When CuBr (F-43m) is measured, the volume is 23.09 Å³/atom (diffraction). Calculations on γ-CuBr [F-43m, cubic] with GGA-PBE yield a volume per atom of 23 Å³ per atom.

Calculations on BaPbSn2O6 [Pmm2, orthorhombic] with LAK yield a volume per atom of 14 Å³ per atom.

With SevenNet-l3i5+D3(BJ) (machine-learned potential), we obtain for MgSn2PbO4 [I4mm, tetragonal] a volume per atom of 18 Å³ per atom.

With optB86b-vdW, we obtain for TiZr3S8 [R-3m, rhombohedral] a volume per atom of 22 Å³ per atom.

Experimentally, CuTe2Br (P21/c) has a volume of 28.44 Å³/atom (diffraction). With MACE-MPA-0 (machine-learned potential), we obtain for CuTe2Br [P2_1/c, monoclinic] a volume per atom of 31 Å³ per atom.

Calculations on GeSiN2O [Cm, monoclinic] with SevenNet-l3i5 (machine-learned potential) yield a volume per atom of 13 Å³ per atom.

With DFT-LDA, we obtain for V2WO8 [P2, monoclinic] a volume per atom of 12 Å³ per atom.

Calculations on CaI2 [Pnnm] with GGA-PBEsol yield a volume per atom of 40 Å³ per atom.